{"formula": "KLiO2Zn", "sg": "C2/m", "xc": "HSE", "formation energy [eV/atom]": -1.6}
{"formula": "La2PdO2", "sg": "I4/mmm", "case": "(100) surface, 3.9 Å film", "xc": "r2SCAN+D3(BJ)-ATM", "electron affinity [eV]": 2.2}
{"formula": "Rb2KRhCl6", "sg": "P-3m1", "case": "S substituting for Cl, 1 in 18", "xc": "r²SCAN", "net spin moment of the cell [μB]": 1, "largest spin moment on one atom [μB]": 0.465}
{"formula": "chalcopyrite-type zinc tin diphosphide", "case": "Ag on the Zn site, 1 of 8 replaced", "xc": "GGA-PBEsol", "substitution energy [eV]": 1.3}
{"formula": "(110) CrGa2Ir surface", "sg": "Fm-3m", "case": "10.7 Å slab", "xc": "HSE", "work function [eV]": 4.8}
{"formula": "Ag9BiIn2", "sg": "P4/mmm", "case": "neutral C in an interstitial position, 24-atom simulation cell", "xc": "GGA-PBEsol", "density of states within about 0.4 eV of the Fermi level [states/eV per atom]": 0.275}
{"formula": "NiSe2", "case": "Br substituting for Se in a sheet, 5.56% Br", "xc": "HSEsol", "ionization energy [eV]": 5.4}
{"formula": "CuHf5Pb3", "sg": "P6_3/mcm", "case": "Ta on the Hf site (8-fold site), 5% Ta substitution", "xc": "HISS", "density of states within about 0.4 eV of the Fermi level [states/eV per atom]": 0.573}
{"formula": "(001) vanadium metal surface", "sg": "Pm-3n", "case": "6.5 Å slab", "xc": "MEAM (force field)", "surface energy [J/m2]": 2.4, "lab value": "V (bcc, Im-3m): mean surface energy = 2.5 J/m²"}
{"formula": "RhTiZn", "sg": "Cmcm", "xc": "PET-OMat-S (machine-learned potential)", "shear modulus (Hill average) [GPa]": 55.92, "Young's modulus (Hill average) [GPa]": 149.3, "Poisson's ratio (Hill average)": 0.335, "longitudinal speed of sound in a polycrystal [km/s]": 5.336, "transverse speed of sound in a polycrystal [km/s]": 2.656, "elastic Debye temperature [K]": 359.1}
{"formula": "PtSSe", "sg": "C2/m", "xc": "HSE06+D3", "volume [Å³/atom]": 20}
{"formula": "(110) AgMgP surface", "sg": "F-43m", "case": "10.7 Å slab", "xc": "HSE12s", "computed smallest direct gap [eV]": 0.685}
{"formula": "(110) Ca2GaSr surface", "sg": "P4/mmm", "case": "7.9 Å slab", "xc": "GGA-PBEsol", "computed band gap [eV]": 0.0}
{"formula": "Ir2RuSi2", "sg": "P-3m1", "xc": "GGA-PBEsol", "remark": "without LO-TO splitting", "highest zone-center phonon frequency [cm-1]": 384}
{"formula": "Bi3S2SbTe4", "sg": "Pm", "case": "nanosheet, 1-layer slab", "xc": "rVV10", "remark": "doubtful", "ionization energy [eV]": 5.3}
{"formula": "Ni2ScZn10", "sg": "P-1", "xc": "HSE", "density of states within about 0.4 eV of the Fermi level [states/eV per atom]": 0.331}
{"formula": "wolframite-type gallium orthotantalate", "case": "Gd on the Ta site, 1 of 4 replaced", "xc": "HSE", "remark": "doubtful: the cell isn't fully relaxed", "computed widest gap near the Fermi level [eV]": 3.228, "computed gap between filled and empty levels [eV]": 1.523, "net spin moment of the cell [μB]": 5, "largest spin moment on one atom [μB]": 6.901, "lab value": "undoped GaTaO4 (P2/c): band gap = 4.61 eV (powder, diffuse reflectance)"}
{"formula": "ordered K0.25Na1.75O", "sg": "Imm2", "xc": "HSE", "energy of mixing from K2O and Na2O in the P42/mnm structure [meV/atom]": 16.84}
{"formula": "TiNiP", "sg": "Pnma", "xc": "r²SCAN", "volume [Å³/atom]": 12}
{"formula": "AuC3V4", "sg": "P6_3/mmc", "case": "Ni on the Au site, 12.5% Ni substitution", "xc": "r²SCAN", "density of states within about 0.4 eV of the Fermi level [states/eV per atom]": 0.572}
{"formula": "Co2MgP2", "sg": "I4/mmm", "case": "In on the Mg site, 1 of 5 replaced", "xc": "r²SCAN", "substitution energy [eV]": 2.1}
{"formula": "Nb12Ta2Ti", "sg": "I4/m", "xc": "HSE", "formation energy [eV/atom]": 0.0}
{"formula": "rock-salt CaO", "sg": "Fm-3m", "case": "As substituting for O, 1 in 16", "xc": "MACE-MPA-0 (machine-learned potential)", "substitution energy [eV]": 7.3}
{"formula": "GaPPt5", "sg": "P4/mmm", "case": "neutral Pt interstitial, 28-atom supercell, referenced to the pure elements", "xc": "HSE", "remark": "doubtful: it includes the strain energy of another functional's geometry", "formation energy [eV]": 3.3}
{"formula": "HfMoO5", "sg": "C2/c", "xc": "HSE", "remark": "doubtful: it relaxed to a cell whose proportions differ from the given one's by over 8%", "volume [Å³/atom]": 17}
{"formula": "(10-11) Rh2Sn4Zn surface", "sg": "R-3m", "case": "11.1 Å slab", "xc": "r2SCAN+D3(BJ)-ATM", "surface energy [J/m2]": 1.0}
{"formula": "(10-10) β-sodium azide surface", "case": "7.4 Å slab", "xc": "HSE", "ionization energy [eV]": 4.8}
{"formula": "PS2Ti2", "sg": "R-3m", "xc": "HISS", "computed band gap [eV]": 0.0}
{"formula": "(100) As2B2GaSb surface", "sg": "Imm2", "case": "7.1 Å slab", "xc": "HSE", "computed band gap [eV]": 0.8}
{"formula": "nickel diphosphide", "sg": "Pnnm", "case": "Cu on the Ni site, 1 of 8 replaced", "xc": "MS1", "density of states within about 0.4 eV of the Fermi level [states/eV per atom]": 0.252}
{"formula": "Ti2V2C3", "sg": "C2/m", "xc": "r²SCAN", "volume [Å³/atom]": 11}
{"formula": "Cu3PSe4", "sg": "Pmn21", "case": "S substituting for Se (site 3 of 3), 1 in 16", "xc": "r²SCAN", "substitution energy [eV]": -0.3}